First-principles data

Ge3Si (space group P-4m2); DFT (PBE); a-axis lattice constant 4.024 Å; cell length c 5.678 Å
Mg6O4SeS (space group P-3m1), point defect Br_S, 1 in every 4 substituted; DFT (PBEsol); a-axis lattice constant 3.262 Å; cell length c 16.27 Å; mean distance between the dopant and its 6 nearest neighbours 2.616 Å; relative change in mean atomic volume 1.889 %
Co8GeSi7 (space group R3); DFT (PBEsol); a-axis lattice constant 6.229 Å; cell length c 15.31 Å
Ta2VC3 (space group Immm); DFT-LDA; a-axis lattice constant 3.060 Å; lattice constant b 4.335 Å; cell length c 9.155 Å; mass density 12.27 g/cm3; mean nearest-neighbour distance 2.140 Å; minimum atomic pair distance r_min 2.127 Å
Cu2HgSnS4 (space group I-42m); DFT (PBE); a-axis lattice constant 5.643 Å; cell length c 11.05 Å [experiment: a = 5.57 Å]
Ag2Ti2SiGe (space group Pmn21); r2SCAN meta-GGA; a-axis lattice constant 3.813 Å; lattice constant b 6.520 Å; cell length c 7.827 Å
Ta2TiC3 (space group C2/m), point defect N_C (next to 6 Ta), in-plane biaxial strain of -0.75%, (11-20) orientation (pseudocubic {110}), 1-in-12 substitution; DFT (PBE); a-axis lattice constant 5.399 Å; lattice constant b 3.152 Å; cell length c 7.603 Å; mean distance between the dopant and its 6 nearest neighbours 2.257 Å; relative change in mean atomic volume -0.072 %
Ga5AlN6 (space group R3), O substituting for N (site 4 of 4), 16.7% O; DFT (PBE); a-axis lattice constant 5.594 Å; cell length c 15.88 Å; mean distance between the dopant and its 4 nearest neighbours 2.034 Å; relative change in mean atomic volume 3.351 %
Ba2TiTaO6 (space group P4/mmm); DFT (PBEsol); a-axis lattice constant 4.039 Å; cell length c 8.088 Å
rhombohedral lanthanum aluminate (space group R-3c); DFT (PBE); a-axis lattice constant 5.418 Å; cell length c 13.20 Å; mass density 6.349 g/cm3; mean nearest-neighbour distance 2.038 Å; average distance between Al and its 6 nearest neighbours 1.924 Å [experiment: a = 5.366, c = 13.109 Å (rhombohedral perovskite, single crystal, 300 K, hexagonal setting, single-crystal XRD), density = 6.532 g/cm³ (perovskite, from unit-cell volume)]
CrPS4 (chromium thiophosphate) (space group C2/m); r2SCAN+rVV10; a-axis lattice constant 10.88 Å; lattice constant b 7.269 Å; cell length c 6.153 Å [experiment: a = 10.857, b = 7.248, c = 6.142 Å (powder X-ray diffraction, on the paper's own axes)]
Ti4CN (space group Cmmm); DFT (PBEsol); a-axis lattice constant 6.985 Å; lattice constant b 6.988 Å; cell length c 3.057 Å
Mg2Zn2SeTe3 (space group Pm), +2% equibiaxial strain in (001) ∥ hexagonal {0001}; DFT (PBEsol); a-axis lattice constant 7.508 Å; lattice constant b 4.413 Å; cell length c 7.618 Å
Co3Ni2Si10 (space group C2/m), point defect Al_Si (site 5 of 5), 1 in every 30 substituted; DFT (PBEsol); a-axis lattice constant 6.540 Å; lattice constant b 3.772 Å; cell length c 15.57 Å; mean distance between the dopant and its 4 nearest neighbours 2.373 Å; relative change in mean atomic volume 0.506 %
Ga3InN4 (space group Cm); DFT (PBE); a-axis lattice constant 12.20 Å; lattice constant b 3.302 Å; cell length c 5.742 Å; mass density 6.170 g/cm3; mean nearest-neighbour distance 1.990 Å; ∠(a, c) of the conventional cell 117.8 deg
Sn4S5Se2Te (space group Cm), As substituting for Se, 1 in 4; DFT (PBE); a-axis lattice constant 13.20 Å; lattice constant b 7.614 Å; cell length c 7.676 Å; mean distance between the dopant and its 3 nearest neighbours 2.760 Å; relative change in mean atomic volume -1.258 %
rutile titanium dioxide; DFT (PBEsol); a-axis lattice constant 4.594 Å; cell length c 2.943 Å; mass density 4.270 g/cm3; mean nearest-neighbour distance 1.944 Å; minimum atomic pair distance r_min 1.944 Å [experiment: a = 4.584, c = 2.953 Å (rutile), density = 4.23 g/cm³ (rutile)]
SnGeSe2, isolated sheet; DFT (PBEsol); a-axis lattice constant 4.068 Å; lattice constant b 4.244 Å; mean nearest-neighbour distance 2.601 Å; vertical height h between the lowest and highest atoms 2.676 Å; average distance between Sn and its 5 nearest neighbours 2.891 Å
AgInI4 (space group P-3m1), S substituting for I (site 3 of 4), 1 in 24; PBE+D3(BJ); a-axis lattice constant 4.188 Å; cell length c 25.89 Å; mean distance between the dopant and its 3 nearest neighbours 2.599 Å; relative change in mean atomic volume -1.698 %
alpha-titanium trichloride (space group R-3); rev-vdW-DF2; a-axis lattice constant 5.952 Å; cell length c 17.43 Å [experiment: a = 6.12, c = 17.5 Å (α, BiI3 type)]
Pt2PdNiSi4 (space group Pm), point defect Fe_Ni, 1 in every 4 substituted; DFT (PBE); a-axis lattice constant 5.479 Å; lattice constant b 3.522 Å; cell length c 5.998 Å; mean distance between the dopant and its 10 nearest neighbours 2.576 Å; relative change in mean atomic volume -0.426 %
Pt (platinum) (space group Fm-3m); DFT (PBEsol); a-axis lattice constant 3.916 Å; mass density 21.58 g/cm3; mean nearest-neighbour distance 2.769 Å; average distance between Pt and its 12 nearest neighbours 2.769 Å [experiment: a = 3.924 Å (fcc), density = 21.37 g/cm³ (298 K)]
V2CoNiGe2 (space group P-4m2); DFT (PBE); a-axis lattice constant 3.919 Å; cell length c 5.558 Å; mass density 7.095 g/cm3; mean nearest-neighbour distance 2.378 Å; average distance between Ge and its 4 nearest neighbours 2.402 Å
In2Ga3AlP6 (space group Cm), point defect Cd_In (site 2 of 2), Cd doping level: 25%; DFT (PBE); a-axis lattice constant 13.31 Å; lattice constant b 3.951 Å; cell length c 11.40 Å; mean distance between the dopant and its 4 nearest neighbours 2.533 Å; relative change in mean atomic volume -0.398 %